{"formula": "ordered Mg0.75Cd0.25O", "sg": "Pmmm", "xc": "r²SCAN+D3(BJ)", "static relative permittivity": 15}
{"formula": "RhV", "sg": "Cmmm", "case": "+4.5% biaxial strain in the (100) plane", "xc": "HISS", "remark": "without LO-TO splitting", "highest-frequency Γ mode without LO–TO splitting [cm^-1]": 353}
{"formula": "InCuZr", "sg": "F-43m", "xc": "GAM", "C44 [GPa]": 47.46, "polycrystalline Poisson's ratio ν (Hill average)": 0.240, "aggregate compressional wave velocity VP [km s⁻¹]": 4.593, "shear sound speed (polycrystalline) [km s⁻¹]": 2.686, "elastic Debye temperature θD [K]": 321.2}
{"formula": "ZnMoBa2N", "sg": "P4/mmm", "xc": "SevenNet-l3i5 (machine-learned potential)", "lowest optical phonon frequency at Γ (imaginary shown as negative) [cm^-1]": -448.0}
{"formula": "NiAs-type scandium monotelluride", "sg": "P63/mmc", "xc": "DFT-LDA", "remark": "without LO-TO splitting", "highest-frequency Γ mode without LO–TO splitting [cm^-1]": 237}
{"formula": "RhSrSi6", "sg": "P4/mmm", "xc": "PET-MAD-S 1.6 (machine-learned potential)", "remark": "without LO-TO splitting", "highest-frequency Γ mode without LO–TO splitting [cm^-1]": 440}
{"formula": "Cu2Al2SeS3", "sg": "Pm", "xc": "HSE06+BSE", "binding energy of the lowest zero-momentum exciton [eV]": 0.617, "lowest bright exciton energy [eV]": 3.659, "RI at 589 nm (incl. excitons)": 2.318}
{"formula": "Al4NPAs2", "sg": "Pm", "xc": "HSE06 hybrid DFT", "average volume per atom [A^3/atom]": 18}
{"formula": "TlNiCoMn", "sg": "F-43m", "case": "on the lattice of MnCoNiSn", "xc": "PBEsol+DMFT", "largest paramagnetic-state d-shell local moment at long times [Bohr magnetons]": 3.671, "maximum equal-time d-shell moment [Bohr magnetons]": 3.800}
{"formula": "Mg2WPt3", "sg": "P4/mmm", "xc": "r²SCAN+D3(BJ)", "average volume per atom [A^3/atom]": 15}
{"formula": "tetragonal strontium titanate", "sg": "I4/mcm", "case": "+3.6% shear strain between [110] and [001]", "xc": "N12", "remark": "without LO-TO splitting", "highest-frequency Γ mode without LO–TO splitting [cm^-1]": 825, "experimental value": "unstrained SrTiO3 (cubic perovskite, Pm-3m): highest zone-centre phonon 546 cm⁻¹ (earlier experimental reports)"}
{"formula": "Co3IrHf2", "sg": "R-3m", "xc": "r2SCAN meta-GGA", "remark": "doubtful: the cells may be in different spin or electronic states, so their differences needn't come from the stated change", "average volume per atom [A^3/atom]": 15}
{"formula": "HgBa2Ge", "sg": "Fm-3m", "xc": "DFT (PBEsol)", "calculated E_gap [eV]": 0.0}
{"formula": "HfLiNi", "sg": "I4mm", "xc": "HSE06 hybrid DFT", "remark": "doubtful: it includes the strain energy of another functional's geometry", "enthalpy of formation [eV/atom]": 0.0}
{"formula": "In4Co2Fe", "sg": "I4/mmm", "xc": "r2SCAN meta-GGA", "remark": "doubtful; without LO-TO splitting", "highest-frequency Γ mode without LO–TO splitting [cm^-1]": 243}
{"formula": "Al2SrC2", "sg": "P-3m1", "xc": "DFT (PBEsol)", "calculated smallest direct gap [eV]": 1.309}
{"formula": "sodium lanthanum sulfide", "sg": "R-3m", "xc": "r2SCAN meta-GGA", "calculated E_gap [eV]": 2.9}
{"formula": "Sc2Ti4C3", "sg": "C2/m", "xc": "PBEsol+DMFT", "largest paramagnetic-state d-shell local moment at long times [Bohr magnetons]": 0.097, "maximum equal-time d-shell moment [Bohr magnetons]": 1.556, "quasiparticle mass enhancement factor m*/mb": 1.105}
{"formula": "ordered Cs0.5K0.5AuF4", "sg": "Imm2", "xc": "HSE06 hybrid DFT", "calculated E_gap [eV]": 4.9}
{"formula": "CuAuSr2", "sg": "R3m", "xc": "MACE-MPA-0 (machine-learned potential)", "average volume per atom [A^3/atom]": 34}
{"formula": "Ta2Mo2CN", "sg": "Pm", "xc": "DFT (PBEsol)", "remark": "without LO-TO splitting", "highest-frequency Γ mode without LO–TO splitting [cm^-1]": 688}
{"formula": "LuY2LaO6", "sg": "P3m1", "xc": "r²SCAN+D3(BJ)", "calculated smallest direct gap [eV]": 4.597}
{"formula": "CdLiCsS2", "sg": "I-4m2", "xc": "r2SCAN meta-GGA", "orientationally averaged effective hole mass (harmonic average) [m_0]": 0.929}
{"formula": "SnZrHfS6", "sg": "R3", "case": "at 0.5 GPa", "xc": "r²SCAN+D3(BJ)", "remark": "without LO-TO splitting", "highest-frequency Γ mode without LO–TO splitting [cm^-1]": 335}